Task: estimate the HSE result for Be3N2 (P63/mmc) (+1.5% biaxial strain in the (0001) plane).
Answer: mean atomic volume 6.9 Å³/atom
Experimentally, unstrained Be3N2 (Ia-3) has a volume of 6.75 Å³/atom (diffraction).

Task: estimate the HSE result for Na3Ag3As2 (R-3m, rhombohedral) (uniaxially strained by +3.6% along [1-100]).
Answer: mean atomic volume 24.1 Å³/atom

Task: estimate the r²SCAN result for Ni2Ru3 (Immm).
Answer: mean atomic volume 12.4 Å³/atom

Q: What does r²SCAN give for K2ZnSnSe4 (I-42m, tetragonal)?
A: The mean atomic volume is 27.4 Å³/atom.